How well do first-principles methods describe MoI2 (Cmce)?

### Formation energy
| source | value | notes |
|---|---|---|
| PET-OMat (a learned potential that was trained on PBE), at its own relaxed structure and not DFT's | -0.4 eV/atom | calculated |
| rev-vdW-DF2 | -0.349 eV/atom | calculated |
| MACE-MPA-0 (a learned potential that was trained on PBE), at its own relaxed structure and not DFT's | -0.395 eV/atom | calculated |
| BEEF-vdW, with its ensemble's spread | -0.353 eV/atom | calculated |
| r²SCANh | -0.51 eV/atom | calculated |
| DFT (PBEsol) | -0.397 eV/atom | calculated |
| r²SCAN+U+rVV10, corrected for spin-orbit coupling | -0.115 eV/atom | calculated |
| DFT-LDA | -0.388 eV/atom | calculated |
| r²SCAN-L | -0.446 eV/atom | calculated |
| rVV10 | -0.297 eV/atom | calculated |
| r2SCAN meta-GGA | -0.473 eV/atom | calculated |
| SCAN | -0.42 eV/atom | calculated |
| vdW-DF2 | -0.333 eV/atom | calculated |
| revPBE+D3 | -0.238 eV/atom | calculated |
| measured | -105 kJ/mol, or -0.363 eV/atom | formation enthalpy |

### Volume
| source | value | notes |
|---|---|---|
| r²SCAN+D4 | 35.82 Å³/atom | calculated |
| r²SCAN+U+rVV10 | 35.19 Å³/atom | calculated |
| PET-MAD (a learned potential that was trained on r²SCAN), at its own relaxed structure and not DFT's | 37.34 Å³/atom | calculated |
| DFT-LDA | 32.87 Å³/atom | calculated |
| MS2 | 37.99 Å³/atom | calculated |
| PBE+D3 | 33.97 Å³/atom | calculated |
| vdW-DF3-opt2 | 34.45 Å³/atom | calculated |
| MACE-MPA-0 (a learned potential that was trained on PBE), at its own relaxed structure and not DFT's | 38.06 Å³/atom | calculated |
| DFT (PBEsol) | 35.44 Å³/atom | calculated |
| HSEsol | 36.02 Å³/atom | calculated |
| optB88-vdW | 35.38 Å³/atom | calculated |
| BEEF-vdW | 39.02 Å³/atom | calculated |
| r2SCAN meta-GGA | 37.92 Å³/atom | calculated |
| revPBE+D3 | 32.82 Å³/atom | calculated |
| measured | 34.64 Å³/atom | diffraction |

### Density
| source | value | notes |
|---|---|---|
| r²SCAN+rVV10 | 5.52 g/cm³ | calculated |
| measured | 5.278 g/cm³ | 298 K |